First-principles data

At the LDA level, ordered Mg$_{0.5}$Zn$_{0.5}$O (Pm) (ε$_{biax}$ = -2.25% in the (001) plane) shows a hole effective mass m$_h$* harmonically averaged over directions of 1.066 mₑ.

When unstrained CoSi2 (Fm-3m) is measured, the volume is 12.87 Å³/atom (diffraction). At the LDA level, CaF2-type cobalt disilicide ([111] axis strained uniaxially by +1.2%) shows a cell volume per atom of 12 A^3/atom.

At the r2SCAN+D3(BJ) level, AlBNAs (P$\bar{6}$m2) shows a density ρ of 3.129 g/cm^3, a mean nearest-neighbour distance of 1.868 Å, a unit-cell edge length a of 3.236 Å, a cell parameter along the c axis of 7.416 Å and a ⟨d$_{NN}$⟩ (As site, 3-fold coordination) of 1.868 Å.

At the PET-OMat-S (machine-learned potential) level, ZrTa$_2$N$_3$ (P$\bar{6}$m2) shows a Voigt–Reuss–Hill shear modulus of 127.8 GPa, a Young's modulus E in the Hill approximation of 331.9 GPa, an elastic stiffness c11 of 392.3 GPa, an elastic stiffness c12 of 155.4 GPa, an elastic stiffness c13 of 227.6 GPa and an elastic stiffness c33 of 534.8 GPa.

According to GGA-PBE, titanium orthosilicate (TiSiO$_4$) (R$\bar{3}$m) (pressurized to 4 GPa) has a volume strain ε$_V$ of -3.402 %.

At the GGA-PBEsol level, InAlSb2 (P3m1) (+1% biaxial strain in the (0001) plane) shows an ε$_⊥$ (normal to the (0001) plane) of -0.505 %.

According to GGA-PBE, L10 MnPt (remark: not the ground state; without LO-TO splitting) has a highest Γ-point phonon frequency of 209 cm⁻¹.

At the GFN1-xTB (tight binding) level, Ga$_6$As$_5$Sb (Cm) shows a lowest zone-center optical phonon frequency (negative if imaginary) of 26.88 cm⁻¹.

According to PW91, B2 ruthenium aluminide (Pm$\bar{3}$m) has a mean density of states in a window of roughly ±0.2 eV centred on E$_F$ of 0.815 states/eV per atom and a Fermi velocity averaged over the Fermi surface of 5.437 10⁵ m/s.

According to r2SCAN+SOC, a nanosheet of MoPtSe$_3$Te (remark: doubtful) has a conduction band minimum below the vacuum level of 5.3 eV.

According to PBE0, lithium manganese(III) oxide (LiMnO$_2$) (P2/c) (pressurized to 2 GPa) has a theoretical band gap E$_g$ of 4.1 eV.

At the rSCAN level, YGaN2 (P3m1) (on the lattice of InGaN2) shows a hole effective mass m$_h$* harmonically averaged over directions of 1.536 mₑ.

At the r²SCAN level, PdRbCsBr$_5$Cl (Imm2) shows a theoretical lowest direct bandgap of 0.830 eV.

According to r²SCAN, Ti$_2$ZrPb$_3$O$_9$ (Pm) ([100], [010] shear strain component = +1.5%) has a ΔE vs. the undeformed cell of 0.502 meV atom⁻¹ and a shearing stress (τ) of 0.830 GPa.

According to GGA-PBE, BiCoZr (F$\bar{4}$3m) (ε$_{biax}$ = +4.5% in the (110) plane) has a hole effective mass m$_h$* harmonically averaged over directions of 0.341 mₑ, a ΔE vs. the undeformed cell of 47.00 meV atom⁻¹ and an average in-plane stress (tensile positive) of 7.765 GPa.

At the GGA-PBE level, Mg3Y2As4 (P-43m) (+1.5% biaxial strain in the (001) plane, other dimensions held) shows a static dielectric constant κ of 12.

Experiment gives ZrC (Fm-3m) a volume of 12.98 Å³/atom (298 K, diffraction). According to GGA-PBE, zirconium carbide (ZrC) (P6$_3$/mmc) has a cell volume per atom of 14 A^3/atom.

At the PET-MAD-S 1.6+D3(BJ) (machine-learned potential) level, Rb5PBr2 (P4/mmm) shows a lowest zone-center optical phonon frequency (negative if imaginary) of -32.88 cm⁻¹.

According to GGA-PBEsol, TaNb3As2P2 (Cm) (-0.5% biaxial strain in the (001) plane) has a ΔE vs. the undeformed cell of 0.776 meV atom⁻¹ and an average in-plane stress (tensile positive) of -1.474 GPa.

According to revPBE, CaRbI$_3$ (Pnma) (remark: doubtful: it includes the strain energy of another functional's geometry) has an E$_{form}$ of -1.8 eV/atom.

According to GGA-PBEsol, zinc-blende Si$_{0.5}$Sn$_{0.5}$ (remark: without LO-TO splitting) has a highest Γ-point phonon frequency of 343 cm⁻¹.

According to SevenNet-0 (machine-learned potential), NbVZn6 (P4/mmm) (+1.5% biaxial strain in the (001) plane) has a cell volume per atom of 15 A^3/atom.

Experimentally, CoAl2O4 (Fd-3m) has a band gap of 3.9 eV (powder, nanostructure, diffuse reflectance). At the LDA level, cobalt blue (CoAl$_2$O$_4$) (remark: not the ground state) shows a theoretical band gap E$_g$ of 0.4 eV.

At the GGA-PBE level, CsCrP2Se7 (C2) (+0.5% uniaxial strain along [100]) shows a unit-cell edge length a of 9.275 Å, a length of lattice vector b of 10.28 Å, a cell parameter along the c axis of 7.431 Å, a density ρ of 3.787 g/cm^3, a mean nearest-neighbour distance of 2.397 Å and a shortest P–neighbor distance in the first coordination shell of 2.209 Å.

According to GGA-PBEsol, Co$_6$NbGe$_6$ (P6/mmm) has a mean density of states in a window of roughly ±0.4 eV centred on E$_F$ of 0.744 states/eV per atom.

When WO3 (P21/c) is measured, the smallest direct gap is 3.5 eV (direct optical gap, photoelectrochemical). At the revPBE level, tetragonal tungsten trioxide (P4/ncc) shows a theoretical lowest direct bandgap of 1.077 eV.

At the optB88-vdW level, TiHfSi$_3$Ge (Cm) shows a theoretical band gap E$_g$ of 0.0 eV.

According to GGA-PBEsol, W2GeSi3 (Cmmm) (at 5 GPa) has a first-shell Si bond distance (max.) of 2.654 Å and a volume strain ε$_V$ of -2.133 %.

At the GGA-PBE level, lithium bismuthate (LiBiO$_3$) (R$\bar{3}$c) (remark: doubtful) shows a hole effective mass m$_h$* harmonically averaged over directions of 3.099 mₑ.

At the r²SCAN level, CdCsIBr$_2$ (P4/mmm) shows an effective mass of electrons of 0.16 mₑ.

According to GGA-PBEsol, Al$_3$NPSb (Cm) ([100] axis strained uniaxially by +1.5%) has a mean density of states in a window of roughly ±0.2 eV centred on E$_F$ of 0.182 states/eV per atom, a ΔE vs. the undeformed cell of 1.745 meV atom⁻¹ and a σ$_{uniaxial}$ (tensile > 0) of 2.024 GPa.

In the lab, Se (P3121) shows a smallest direct gap of 1.95 eV (at an unstated temperature). At the r2SCAN+D3(BJ)-ATM level, selenium (Se) (P3$_1$21) (remark: doubtful: it relaxed to a cell whose proportions differ from the given one's by over 8%) shows a theoretical lowest direct bandgap of 1.371 eV.